Simulation summary

Crystal; Symmetry; System; Functional; Remark; Result; experiment
Cr5V3; Im-3m, #229; neutral v_Cr defect (next to 8 Cr), Cr-rich limit, 32-atom supercell; HSE06; doubtful: it includes the strain energy of another functional's geometry; E_f 3.4 eV; -
tetragonal MoGe2; -; (1 0 0) facet, 6.6 Å thick; r2SCAN; -; DOS within ~0.2 eV of E_F 0.743 states/eV per atom; -
Sn4Ge4Se5Te3; Pm; -; MS1; -; m_h* (harmonic average over directions) 0.351 m_0; -
Ba3Sr3Ta2N6; Pm; -; SG4; doubtful: it includes the strain energy of another functional's geometry; E_form -0.8 eV/atom; -
ordered ZnS0.25Se0.75; P3m1, #156; -; r2SCAN; -; "a-axis lattice constant 3.951 angstrom; c-axis lattice parameter 12.98 angstrom"; -
CoLaC2; Amm2, #38; Rh_Co defect, substitution level 1/8; PET-OMat-S (machine-learned potential); -; ΔE_sub -0.2 eV; -
BeSrAsH; P4/nmm, #129; neutral As_Be defect, 32-atom simulation cell; LAK; -; theoretical E_LUMO − E_HOMO 0.000 eV; -
Ta2CuO6; P-1, #2; (0 0 1) facet, 5.9 Å thick; HSE06; not the ground state; ionization potential (IP) 6.5 eV; -
Ta2PtSe6; -; two-dimensional crystal; r2SCAN; -; "a-axis lattice constant 3.401 angstrom; cell length b 19.05 angstrom; thickness between the outermost atoms 3.868 angstrom"; -
Rh8Mo; I4/mmm, #139; -; MACE-MPA-0 (machine-learned potential); -; "arithmetic mean of the Voigt and Reuss shear moduli 144.3 GPa; Hill-averaged Young's modulus 368.8 GPa; elastic stiffness c11 484.6 GPa; elastic stiffness c12 126.7 GPa; elastic stiffness c13 211.4 GPa; elastic stiffness c33 418.1 GPa"; -
RhMn3Nb2; P63/mmc, #194; neutral Nb_Rh defect, 36-atom supercell, referenced to the pure elements; MS-B86bl; doubtful: it includes the strain energy of another functional's geometry; E_f 1.8 eV; -
SnHfO4; Pnc2, #30; -; r2SCAN0; doubtful: it includes the strain energy of another functional's geometry; formation energy referenced to the Pbcn phases of SnO2 and HfO2 14.85 meV atom⁻¹; -
BiSnAu2; Pmmn, #59; (1 0 0) facet, 11.0 Å thick; HSE06; -; E_vac − E_F 4.4 eV; -
CuMoTi6; I4/mmm, #139; (1 0 0) facet, 8.6 Å thick; r2SCAN; -; E_vac − E_F 4.0 eV; -
ordered SnS0.75SeTe0.25; Pm, #6; neutral V_S defect (site 1 of 3), 24-atom supercell, referenced to the pure elements; PET-OMAD-S+D3(BJ) (machine-learned potential); -; E_f 1.6 eV; -
CoRh5La8; I-4, #82; Mn_Rh defect (site 1 of 2), substitution level 1/10; WC; doubtful: it includes the strain energy of another functional's geometry; ΔE_sub 3.0 eV; -
PbO; P212121; In substituting for Pb (site 2 of 2), 1 in 16; r2SCAN; -; "a-axis lattice constant 5.228 angstrom; cell length b 5.565 angstrom; c-axis lattice parameter 10.85 angstrom; average nearest-neighbor distance at the 3-coordinate dopant site 2.126 angstrom; lattice volume change on a per-atom basis -0.368 %"; -
WMnO4; P-1, #2; -; HSE06; -; "DOS within ~0.4 eV of E_F 0.017 states/eV per atom; largest single-site spin moment (m_max) 4.376 μB"; WMnO4 (P2/c): ordered moment = 4.42 μB (for Mn)
AlRuMnTi; F-43m, #216; -; PBEsol; -; bulk modulus B_0 194 GPa; -
ordered ZnS0.8Te0.2; I-4, #82; (1 0 0) facet, 4.3 Å thick; HISS; -; EA 3.6 eV; -
scheelite-type VYO4; -; Cd_Y defect, substitution level 1/4; LDA; doubtful; "net μ_spin per cell 0.000 μB; largest single-site spin moment (m_max) 0.000 μB"; -
Ca2PbSnO6; -; (010) film, about 12 Å thick (on the ordered crystal's own axes), with S for the outermost O; HSE12; -; ionization potential (IP) 7.6 eV; -
ordered BaIn1.5Ga0.5O4; R-3m, #166; -; HSE06; doubtful: it includes the strain energy of another functional's geometry; formation energy referenced to the Fd-3m phases of BaIn2O4 and BaGa2O4 2.779 meV atom⁻¹; -
In2Ba3Ge4; C2/m, #12; (0 0 1) facet, 17.4 Å thick; PBEsol; -; surface energy σ 0.6 J/m2; -
TiMgLi2O4; I-4m2, #119; neutral V_O defect (6-fold site), 40-atom supercell, referenced to the pure elements; PBEsol; doubtful; E_f 5.9 eV; -
Ta3W2N5; P-6m2; neutral N vacancy (site 3 of 3), 40-atom cell, from the pure elements; HSE06; doubtful: it includes the strain energy of another functional's geometry; E_f 3.8 eV; -
SrZn2In; R3m; (11-20) surface, 6.6 Å film; vdW-DF3-opt1; doubtful: it includes the strain energy of another functional's geometry; surface energy σ 0.8 J/m2; -
Si7C; Pm, #6; As_Si defect (site 2 of 7), substitution level 1/28; PBEsol; -; ΔE_sub 0.7 eV; -
InHf4N; P2/m, #10; Sn_Hf defect (site 3 of 5), 12.5% Sn substitution; r2SCAN+rVV10; doubtful: the average over energy may be far from the value at the Fermi level itself, and can even change the other way; DOS within ~0.4 eV of E_F 0.488 states/eV per atom; -
AuCs3Ge4; Pmmn, #59; (1 0 0) facet, 14.2 Å thick; PBEsol; -; ionization potential (IP) 2.7 eV; -
Ti2Mo2Rh; I4/mmm; Nb substituting for Mo, 1 in 10; HSE12s; -; DOS within ~0.4 eV of E_F 0.336 states/eV per atom; -
mcbirneyite (V2Cu3O8); -; Re_V defect, substitution level 1/4; r2SCAN; -; "theoretical widest DOS gap near the Fermi level E_F 0.401 eV; theoretical E_LUMO − E_HOMO 0.000 eV"; undoped V2Cu3O8 (P-1): band gap = 2.18 eV (powder, diffuse reflectance)